First-principles data

cubic diamond (C), under biaxial strain of +1% in the (001) plane
functional: PBEsol+D3(BJ)
calculated direct band gap: 5.319 eV
lab value: unstrained C (Fd-3m): smallest direct gap 7.3 eV (ultraviolet reflectance with Kramers-Kronig analysis)

Al3InAs4 (space group P-43m), on the lattice of InGa3As4
functional: GFN1-xTB (tight binding)
wavenumber of the lowest-lying optical phonon at the Brillouin zone centre (negative if imaginary): 35.85 1/cm

B2 RbCl
functional: DFT (PBE)
average high-frequency dielectric constant: 2.587
lab value: RbCl (phase not stated): electronic permittivity 2.19 (4 K)

Mo₅W₃ (space group C2/m, No. 12), sheared by +6.75% between the [001] and [010] axes
functional: DFT-LDA
DOS near EF (about ±0.2 eV): 0.567 states/eV per atom

zinc-blende AlP
functional: DFT (PBEsol)
average high-frequency dielectric constant: 8.333
zero-frequency electronic refractive index (directional average): 2.887
birefringence (ne − no): 0.000
lab value: electronic permittivity 7.4 (cubic), refractive index 3 (zincblende, 298 K)

SnAlSr (space group P6₃/mmc, No. 194)
functional: MACE-MPA-0 (machine-learned potential)
wavenumber of the lowest-lying optical phonon at the Brillouin zone centre (negative if imaginary): 40.33 1/cm

GaIn₃N₄ (space group P4̄3m, No. 215), under biaxial strain of +1.5% in the (001) plane
functional: PET-OMat-S+D3(BJ) (machine-learned potential)
volume per atom: 15 Å³/atom

SnSe₂, sheet
functional: HSEsol
calculated bandgap energy: 1.5 eV

Ru (space group Fm-3m)
functional: GFN1-xTB (tight binding)
longitudinal sound velocity vl (polycrystalline): 5.901 km/s
polycrystalline shear wave velocity: 3.554 km/s
elastic-constant Debye temperature TD: 485.0 K
lab value: Ru (A3, P63/mmc): Debye temperature 580 K; Ru (P63/mmc): longitudinal speed of sound 6728 m/s (polycrystal, 293 K), transverse speed of sound 3668 m/s (polycrystal, 293 K)

Y₂OSeTe (space group R3m, No. 160), using the Bi₂OSeTe cell parameters
functional: r²SCAN+rVV10
calculated direct band gap: 1.629 eV

TiZrPb₂O₆ (space group P4mm, No. 99)
functional: AM05
harmonic average of the effective mass of holes over crystal directions: 0.521 m_0

AlN (space group P6₃/mmc, No. 194), +1.5% [112̄0] uniaxial strain, lateral dimensions fixed
functional: PET-MAD-S 1.6 (machine-learned potential)
wavenumber of the lowest-lying optical phonon at the Brillouin zone centre (negative if imaginary): 172.6 1/cm

Cu₂O (space group Pn3̄m, No. 224), +4.5% axial strain in the [110] direction
functional: MACE-MPA-0 (machine-learned potential)
remark: without LO-TO splitting
highest Γ-point phonon frequency: 594 1/cm
lab value: unstrained Cu2O (cuprite, Pn-3m): highest zone-centre phonon 605 cm⁻¹ (single crystal, infrared reflectance with Kramers-Kronig transformation)

FeTl₂GeTe₄ (space group I4̄2m, No. 121)
functional: DFT (PBEsol)
E_form: -0.1 eV atom⁻¹

AlGa₂As₃ (space group P3m1, No. 156)
functional: HSE06@PBE
calculated bandgap energy: 1.6 eV

AlGa₂P₃ (space group P3m1, No. 156)
functional: DFT (PBEsol)
calculated direct band gap: 1.714 eV

cubic NbC
functional: DFT (PBEsol)
remark: without LO-TO splitting
highest Γ-point phonon frequency: 542 1/cm
lab value: zone-centre TO phonon 17 THz (zone-centre optical mode, TO and LO not distinguished)

ZnMn₃O₄ (space group R3̄m, No. 166)
functional: DFT (PBE)
total magnetic moment per atom: 1.8 Bohr magnetons per atom

Ni₂Fe₃ (space group P4/mmm, No. 123), under biaxial strain of +1.2% in the (001) plane
functional: DFT (PBE)
volume per atom: 12 Å³/atom

RhCo4Ag (space group P-6)
functional: MACE-MPA-0 (machine-learned potential)
wavenumber of the lowest-lying optical phonon at the Brillouin zone centre (negative if imaginary): 117.2 1/cm

Al₃P₂As (space group P3m1, No. 156), sheared by +1.12% between the [112̄0] and [11̄00] axes
functional: DFT (PBEsol)
average nearest-neighbour interatomic distance: 2.381 Å
shortest As nearest-neighbour distance: 2.421 Å
distance from arsenic to the furthest atom in its first coordination sphere: 2.454 Å

WNbS₂Te₂, sheet, +0.5% in-plane biaxial strain
functional: DFT (PBEsol)
remark: doubtful
E_vac − EF: 4.9 eV

Co₂Sr (space group Fd3̄m, No. 227)
functional: DFT (PBEsol)
elastic stiffness constant C44: 18.95 GPa
max. atomic spin moment ms: 1.389 μ_B
isotropic Poisson ratio (VRH): 0.408
longitudinal sound velocity vl (polycrystalline): 3.830 km/s
polycrystalline shear wave velocity: 1.506 km/s
elastic-constant Debye temperature TD: 200.2 K

ZrHf₃O₈ (space group Pmm2, No. 25)
functional: PET-MAD-S 1.6 (machine-learned potential)
volume per atom: 11 Å³/atom

GeScSbS4 (space group I-4m2)
functional: DFT (PBE)
remark: doubtful: the gap is so narrow that the bands may be inverted
harmonic average of the effective mass of holes over crystal directions: 0.080 m_0

HgCu₄Zr₄Ge (space group Cmmm, No. 65), under biaxial strain of +0.5% in the (010) plane
functional: DFT (PBEsol)
calculated bandgap energy: 0.0 eV

NiNd₂O₄ (space group I4/mmm, No. 139)
functional: r²SCAN+rVV10
remark: not the ground state; doubtful
DOS near EF (about ±0.2 eV): 0.273 states/eV per atom
spin polarization around the Fermi energy: 99.99 %

MoN (space group P6₃/mmc, No. 194), under biaxial strain of -1.6% in the (0001) plane
functional: DFT (PBEsol)
volume per atom: 10 Å³/atom
lab value: unstrained MoN (P63mc): volume 10.01 Å³/atom (diffraction)

SnGeS₂ (space group Pm, No. 6)
functional: DFT-LDA
harmonic average of the effective mass of holes over crystal directions: 0.244 m_0
VRH shear modulus G: 27.94 GPa
VRH-averaged elastic modulus E: 69.97 GPa
isotropic Poisson ratio (VRH): 0.252
longitudinal sound velocity vl (polycrystalline): 4.069 km/s

ZrHfS₂Se₂ (space group P3m1, No. 156), under biaxial strain of +1.2% in the (0001) plane
functional: PBE+D3(BJ)
perpendicular strain ε⊥ along the (0001) normal: -0.484 %

NbScBa₂O₆ (space group P4/mmm, No. 123)
functional: AM05
calculated direct band gap: 0.676 eV

TiKSe₂ (space group R3m, No. 160), under biaxial strain of -4.5% in the (0001) plane
functional: DFT-LDA
DOS near EF (about ±0.2 eV): 0.603 states/eV per atom
average vF: 3.160 10⁵ m/s
max. atomic spin moment ms: 0.000 μ_B